DFT results

Within PET-OMat-S (machine-learned potential), Zr₂Co₃NiSi₄ (space group P4̄m2) is found to have a V/N of 13.6 Å³/atom. Within MACE-MPA-0 (machine-learned potential), Ni₄Cd₃Al (space group I4/mmm) (constrained to the Pd₄Cd₃Al lattice) is found to have an elastic stiffness constant C44 of 33.27 GPa, a Poisson's ratio (Voigt–Reuss–Hill average) of 0.309, a longitudinal sound velocity vl (polycrystalline) of 3.273 km/s, a polycrystalline transverse sound velocity of 1.722 km/s and a Debye temperature derived from elastic moduli of 223.7 K. MgPbZn₂Se₄ (space group I4̄2m) was studied in DFT-PBEsol, where its lowest zone-center optical phonon frequency (negative if imaginary) equals 41.85 cm⁻¹. Ta₅Se₄ (space group I4/m) was studied in DFT-HSE06, where its DOS within ~0.2 eV of EF equals 0.359 states/eV per atom. InAlPSb (space group P3m1) (constrained to the InGaPSb lattice) was studied in DFT-r2SCAN, where its bulk elastic modulus equals 63 GPa. NaSnSb (space group P6₃mc) was studied in mTASK, where its calculated Eg equals 0.93 eV. Nb₂MoO₈ (space group Cmm2) was studied in DFT-r2SCAN, where its hole effective mass (harmonic mean over directions) equals 2.255 m_0. anatase-type ZrO₂ was studied in r2SCAN+rVV10, where its V/N equals 14.3 Å³/atom. Measurements on ZrO2 (P21/c) find a volume of 11.70 Å³/atom (diffraction). Within DFT-HSE06, MgMn3SeTe3 (space group Amm2) (remark: not the ground state) is found to have a net magnetization of 1.88 Bohr magnetons per atom. GaBN₂ (space group P6̄m2) was studied in r2SCAN+rVV10, where its V/N equals 12.2 Å³/atom. ScAgO₂ (space group P3m1) was studied in DFT-PBEsol (remark: doubtful), where its hole effective mass (harmonic mean over directions) equals 4.145 m_0. C2H4Te2 (space group Pna21) was studied in optB88-vdW, where its calculated Eg equals 0.00 eV.